Calculated properties

crystal & symmetry & functional & result & experiment \\
\hline
AlV3Zr2 & P6_3/mmc, No. 194 & r2SCAN meta-GGA & volume 17.5 Å³/atom & - \\
CuAgF4 & P2_1/c, No. 14 & r2SCAN meta-GGA & largest atomic moment 0.87 μB; magnetisation 0.00 T; lead of parallel spins over the best other order -2 meV per magnetic atom & - \\
Mn2K3As2F13 & C2/m, No. 12 & r²SCAN+U & largest atomic moment 4.20 μB; magnetisation 0.00 T; lead of parallel spins over the best other order -23 meV per magnetic atom & - \\
YLi4Cl5 & P6_3/mmc, No. 194 & HSE06 hybrid DFT & calculated least direct gap 1.62 eV & - \\
TlOH & P2_1, No. 4 & rev-vdW-DF2 & net magnetic moment 0.00 μB/atom & - \\
PbF2 & P-62c & DFT (PBEsol) & volume 15.8 Å³/atom & PbF2 (Fm-3m): volume 17.46 Å³/atom (diffraction) \\
Co4AlP3 & Pc & r2SCAN meta-GGA & density 6.43 g/cm³; energy above competing phases 32 meV/atom; cohesive energy 4.58 eV/atom; states at Fermi level 0.21 per eV per atom & - \\
H2SO4 & C2/c, No. 15 & HSE06 hybrid DFT & calculated band gap 8.37 eV & - \\
GdCo3B2 & P6/mmm & DFT (PBE) & largest atomic moment 6.93 μB; magnetisation 1.23 T; size of the spin polarisation at Fermi level 7 %; lead of parallel spins over the best other order 3 meV per magnetic atom & saturation moment per atom 1.08 μB \\
NiC2N2H8(C2O4) & C2/m, No. 12 & r²SCAN+rVV10 & volume 8.2 Å³/atom & volume 8.53 Å³/atom (293 K, diffraction) \\
CuAl2-type FeGe2 & - & PBEsol+DMFT at 600 K with a fixed double counting, paramagnetic & paramagnet's gap by DMFT 0.0 eV; mass enhancement by DMFT 2.6; electronic heat capacity coefficient γ by DMFT, per formula unit 33.1 mJ/(mol K²); instantaneous local moment by DMFT 1.90 μB; lasting local moment by DMFT 0.9 μB & band gap 0 eV (metallic, no gap) \\
K2GeH6 & Fm-3m, No. 225 & r2SCAN meta-GGA & volume 13.5 Å³/atom & - \\